According to r2SCAN meta-GGA, C₄Cl₆ (C2/m, #12) has a mean electron effective mass of 1.75 m_e. At the r2SCAN+D3(BJ) level, C₃H₃BrN₂S₃ (P2₁/m, #11) (-1.5% biaxial strain in (001), no Poisson relaxation) (remark: doubtful) shows a mean electron effective mass of 3.39 m_e. According to DFT (PBEsol), zinc-blende gallium nitride (uniaxial [110] strain of -0.8%) has a mean electron effective mass of 0.16 m_e. Experiment gives unstrained GaN (zincblende, F-43m) an electron mass of 0.15 m_e. At the HSE06 hybrid DFT level, Na₂SnCl₄ (Cmmm, #65) shows a mean electron effective mass of 0.66 m_e. At the DFT (PBEsol) level, C12H12Cl4N2Pt (P-1) shows a mean electron effective mass of 0.89 m_e. At the v2-sregTM level, As₂S₂Se (R3m, #160) (at the lattice parameters of Sb₂S₂Se) shows a mean electron effective mass of 0.19 m_e. According to TPSS, Pb₂SnMg₂Se₅ (I4mm, #107) has a mean electron effective mass of 0.15 m_e. At the TASK level, KCuBi2O2Se2 (P-4m2) shows a mean electron effective mass of 0.22 m_e. According to DFT (PBEsol), Te₂SeSO₈ (Cm, #8) (+1% [010] uniaxial strain, lateral dimensions fixed) has a mean electron effective mass of 0.49 m_e. According to r2SCAN meta-GGA, CrRhF6 (P-31c) (remark: doubtful) has a mean electron effective mass of 2.10 m_e. At the mBEEF level, ordered In₀.₄Ga₀.₆P (Imm2, #44) shows a mean electron effective mass of 0.11 m_e. According to r2SCAN meta-GGA, ordered In₀.₈Ga₀.₂As (I4̄, #82) (remark: doubtful: the gap is so narrow that the bands may be inverted) has a mean electron effective mass of 0.01 m_e. At the HSE06 hybrid DFT level, NaAlSe2 (I-42d) (-0.8% uniaxial strain along [110]) shows a mean electron effective mass of 0.23 m_e. According to DFT (PBEsol), Ga2Al3As4Sb (Imm2) has a mean electron effective mass of 0.08 m_e. According to WC, PtN2 (Pa-3) (+1.6% biaxial strain in the (001) plane, other dimensions held) has a mean electron effective mass of 0.62 m_e. According to mTASK, SrPbCl₆ (R3̄m, #166) (at the lattice parameters of SrPtCl₆) has a mean electron effective mass of 0.21 m_e. At the r2SCAN meta-GGA level, selenium trioxide (SeO₃) (Cmcm, #63) (at p = 2 GPa) shows a mean electron effective mass of 0.62 m_e. According to DFT (PBEsol), Li₂Ta₂SeO₃ (P3m1, #156) (remark: doubtful) has a mean electron effective mass of 0.54 m_e. According to r2SCAN meta-GGA, KAlSiO₄ (I4̄, #82) has a mean electron effective mass of 0.51 m_e. At the HLE16 level, C₂₈H₂₄N₂O₄S₄ (P1̄, #2) (at p = 1 GPa) shows a mean electron effective mass of 2.26 m_e. According to r2SCAN meta-GGA, Cs₂H₂SSe (P1̄, #2) has a mean electron effective mass of 0.40 m_e. At the DFT-LDA level, bismuthinite (bismuth(III) sulfide) (Pnma, #62) (+3% (100) biaxial strain) shows a mean electron effective mass of 0.41 m_e. As measured, Bi2S3 (Pnma) has an electron mass of 0.76 m_e (polycrystal, 3.4e+19 carriers per cm³, 295 K). At the rev-vdW-DF2 level, C₁₀H₁₄O₄Pt (P1̄, #2) (at p = 2 GPa) shows a mean electron effective mass of 2.41 m_e. According to DFT (PBEsol), CsKIn2F6 (R3) (+1.6% biaxial strain in the (10-10) plane) (remark: doubtful) has a mean electron effective mass of 0.66 m_e.